{"formula": "TiHfPb₂O₆", "sg": "Fm-3m", "case": "+1.5% biaxial strain parallel to (001)", "xc": "SevenNet-l3i5 (machine-learned potential)", "volume [Å³ per atom]": 13.6}
{"formula": "SnSi₂", "sg": "I4/mmm", "xc": "MACE-MPA-0 (machine-learned potential)", "volume [Å³ per atom]": 19.8}
{"formula": "Ge₇Si₅", "sg": "Cm", "case": "-1.2% biaxial strain parallel to (001)", "xc": "GFN1-xTB (tight binding)", "calculated band gap Eg [eV]": 0.19}
{"formula": "Ti₃Zr₂Ba₂O₁₂", "sg": "R-3", "xc": "SevenNet-l3i5+D3(BJ) (machine-learned potential)", "GH [GPa]": 59.00, "aggregate Young's modulus Y (VRH) [GPa]": 151.7, "second-order elastic constant C11 [GPa]": 248.2, "second-order elastic constant C12 [GPa]": 105.8, "second-order elastic constant C13 [GPa]": 72.22, "second-order elastic constant C33 [GPa]": 131.9}
{"formula": "Ge₅OSe₄", "sg": "I4/mmm", "xc": "PBEsol", "mass density [g/cc]": 5.756, "mean nearest-neighbor separation [Å]": 2.501, "unit-cell parameter a [Å]": 3.865, "unit-cell parameter c [Å]": 26.85, "average distance from the Ge site to its first coordination shell [Å]": 2.663}
{"formula": "antifluorite Mg₂Ge", "sg": "Fm-3m", "case": "same cell size and shape as Mg₂Si", "xc": "LDA", "GH [GPa]": 48.61, "aggregate Young's modulus Y (VRH) [GPa]": 114.6, "second-order elastic constant C11 [GPa]": 123.7, "second-order elastic constant C12 [GPa]": 27.29, "second-order elastic constant C44 [GPa]": 48.88, "VRH Poisson's ratio": 0.179, "experimental value": "unstrained Mg2Ge (Fm-3m): shear modulus 46.9 GPa (single crystal, isotropic average of measured single-crystal elastic constants), C11 117.9 GPa, C12 23 GPa, C44 47 GPa (single crystal, 298 K, adiabatic)"}
{"formula": "SrHF", "sg": "F-43m", "xc": "PBEsol", "calculated band gap Eg [eV]": 4.39}
{"formula": "Ge₂HfZrO₆", "sg": "P4/mmm", "xc": "PBE", "remark": "doubtful", "effective mass of electrons [m_e]": 0.28}
{"formula": "GaMn₃N", "sg": "Pm-3m", "case": "shear strain of +1.8% between the [110] and [001] directions", "xc": "LDA", "calculated band gap Eg [eV]": 0.00}
{"formula": "Al₂Sc₂YN₅", "sg": "R3m", "case": "-2% biaxial strain parallel to (0001)", "xc": "PBEsol", "unit-cell parameter a [Å]": 3.052, "unit-cell parameter c [Å]": 38.35, "mass density [g/cc]": 4.877, "mean nearest-neighbor separation [Å]": 2.154, "shortest Sc nearest-neighbour distance [Å]": 2.195, "largest Sc–ligand distance in the first coordination shell [Å]": 2.200}
{"formula": "GeSi3O8", "sg": "P-4m2", "xc": "SevenNet-0 (machine-learned potential)", "volume [Å³ per atom]": 18.2}
{"formula": "LiNbO3-type SnZnO₃", "sg": "R3c", "xc": "LDA+U", "remark": "doubtful: it includes the strain energy of another functional's geometry", "total-energy difference E − E_Cm [meV atom⁻¹]": -172.9}
{"formula": "Tl2MnGaF7", "sg": "Imma", "xc": "r2SCAN", "largest single-site spin moment (m_max) [μB]": 4.630}
{"formula": "Ge₂SbAsTe₅", "sg": "P3m1", "xc": "HSE06@PBE", "remark": "doubtful: the step to a band edge, which was taken from another method's bands, may not hold here", "calculated direct band gap [eV]": 0.450}
{"formula": "NbIr₂RuO₈", "sg": "Imm2", "xc": "PBEsol", "volume [Å³ per atom]": 10.9}
{"formula": "InCuSSe", "sg": "R3m", "case": "uniaxially strained by -1% along [11-20]", "xc": "PBE", "unit-cell parameter c [Å]": 20.15, "mass density [g/cc]": 5.133, "mean nearest-neighbor separation [Å]": 2.440, "shortest Se nearest-neighbour distance [Å]": 2.659, "largest Se–ligand distance in the first coordination shell [Å]": 2.675, "⟨ε⊥⟩ [%]": 0.307}
{"formula": "PtZrSi", "sg": "F-43m", "xc": "HSE06", "calculated band gap Eg [eV]": 1.94}
{"formula": "ZrHfO₄", "sg": "Pc", "case": "uniaxially strained by -0.8% along [001]", "xc": "SevenNet-0 (machine-learned potential)", "volume [Å³ per atom]": 11.5}
{"formula": "Sn3Ge2SiN8", "sg": "Pm", "xc": "PBE0@PBE", "calculated direct band gap [eV]": 3.067}
{"formula": "KZnBi", "sg": "P4/nmm", "xc": "PBEsol+D3(BJ)", "formation enthalpy [eV/atom]": -0.26}
{"formula": "V6GaSi", "sg": "Pm-3", "case": "-4.5% biaxial strain in the (001) plane, other dimensions held", "xc": "PET-MAD-S 1.6 (machine-learned potential)", "E(ε) − E(0) [meV atom⁻¹]": 66.01, "average in-plane normal stress (+ tensile, − compressive) [GPa]": -20.26}
{"formula": "Zr₅HfN₆", "sg": "P-6m2", "case": "+3.6% biaxial (10-10) strain at constant perpendicular cell length", "xc": "PBEsol", "calculated band gap Eg [eV]": 0.00}
{"formula": "As₄SSe₃I₄", "sg": "Pm", "case": "same cell size and shape as Sb₄SSe₃I₄", "xc": "PBE+D3(BJ)", "mean nearest-neighbor separation [Å]": 2.601, "average distance from the As site to its first coordination shell [Å]": 2.720}
{"formula": "shandite-type Sn₂Ni₃S₂", "sg": "R-3m", "case": "at a pressure of 5 GPa", "xc": "rev-vdW-DF2", "density of electronic states g(E) within roughly 0.2 eV on either side of the Fermi level [states/eV per atom]": 0.518}
{"formula": "Al₁₂NbTaTi₂", "sg": "Pmmm", "xc": "PBEsol", "volume [Å³ per atom]": 15.6}
{"formula": "Al2NP", "sg": "P4/mmm", "xc": "PBE", "remark": "doubtful: it includes the strain energy of another functional's geometry", "formation enthalpy [eV/atom]": -0.17}
{"formula": "Cu2AuIn2", "sg": "P3m1", "case": "+2% biaxial strain in the (10-10) plane, other dimensions held", "xc": "LDA", "density of electronic states g(E) within roughly 0.2 eV on either side of the Fermi level [states/eV per atom]": 0.257}
{"formula": "Ga₂AlScN₄", "sg": "R3m", "case": "+1.6% biaxial strain parallel to (0001)", "xc": "PBE", "calculated direct band gap [eV]": 2.015}
{"formula": "ZnCdS₂", "sg": "P3m1", "xc": "PBEsol", "remark": "without LO-TO splitting", "highest phonon wavenumber at q = 0 (without LO–TO splitting) [cm^-1]": 325}
{"formula": "HfV2W3", "sg": "Cmmm", "xc": "PBEsol", "formation enthalpy [eV/atom]": 0.04}
{"formula": "BaSrZr2O6", "sg": "P4/mmm", "xc": "LDA", "remark": "doubtful: it includes the strain energy of another functional's geometry", "formation enthalpy [eV/atom]": -3.66}
{"formula": "ScLaP", "sg": "I4/mmm", "xc": "PET-OMAD-S (machine-learned potential)", "formation enthalpy [eV/atom]": -1.06}